Calculations on SnGeSi3 (R3m) with PET-MAD-S 1.6 (machine-learned potential) yield a volume per atom of 23 A^3/atom. Calculations on Pb2Ru (I4/mcm) with DFT (PBEsol) yield a volume per atom of 21 A^3/atom. Calculations on Ti3ZrS8 (R-3m) (at 1.5 gigapascals) with GFN1-xTB (tight binding) yield a volume per atom of 19 A^3/atom. With DFT (PBEsol), we obtain for GaBNP (P3m1) (-1.2% biaxial strain in the (0001) plane) a volume per atom of 11 A^3/atom. Calculations on RhV2C (P6_3/mmc) with DFT-LDA yield a volume per atom of 11 A^3/atom. With r²SCAN+D3(BJ)-ATM, we obtain for gray antimony (Sb) ((11-20) in-plane biaxial strain of +0.5%) a volume per atom of 31 A^3/atom. As measured, unstrained Sb (R-3m) has a volume of 30.21 Å³/atom (299 K, diffraction). With DFT (PBEsol), we obtain for NbW2Ta2 (C2/m) a volume per atom of 17 A^3/atom. Calculations on Ga3AgBa (I4mm) ((001) in-plane biaxial strain of +1.6%) with optB88-vdW yield a volume per atom of 24 A^3/atom. With DFT (PBEsol), we obtain for TiMo3Si2C6 (P3m1) (+1.5% uniaxial strain along [0001]) a volume per atom of 12 A^3/atom. With HISS, we obtain for BiAgCa (P6_3mc) a volume per atom of 27 A^3/atom. With GFN1-xTB (tight binding), we obtain for AlGa3InP5 (R3m) a volume per atom of 23 A^3/atom. Calculations on HfV3P2 (I4mm) with HSE06 hybrid DFT yield a volume per atom of 14 A^3/atom. With DFT (PBEsol), we obtain for YbNi4Au (F-43m) (remark: doubtful) a volume per atom of 13 A^3/atom. Calculations on Al2PdCuZr2 (C2/m) with EAM (force field) yield a volume per atom of 17 A^3/atom. With r²SCAN+SOC, we obtain for In2Ag3 (P-3m1) a volume per atom of 21 A^3/atom. Calculations on WCrMo4Ta2N4 (I4mm) with HSE06 hybrid DFT yield a volume per atom of 12 A^3/atom. Calculations on NiFeTi4 (P4/mmm) with PET-OMat-S (machine-learned potential) yield a volume per atom of 14 A^3/atom. With HSE06 hybrid DFT, we obtain for Ta5V3 (P4/mmm) a volume per atom of 16 A^3/atom. With r2SCAN meta-GGA, we obtain for CuCd2Ti6 (Fmmm) a volume per atom of 17 A^3/atom. Calculations on CuBaO4 (P-1) with LDA+U yield a volume per atom of 13 A^3/atom. With r²SCAN+D3(BJ), we obtain for AlNaP2Se4S2 (P1) a volume per atom of 23 A^3/atom. With PET-OMat-S+D3(BJ) (machine-learned potential), we obtain for YTeBr (P4/nmm) a volume per atom of 27 A^3/atom. With DFT (PBEsol), we obtain for LiNaClBr (Pmm2) a volume per atom of 27 A^3/atom. Calculations on Y2NBi (P4/nmm) ((110) in-plane biaxial strain of +1%) with HSE12+SOC yield a volume per atom of 24 A^3/atom.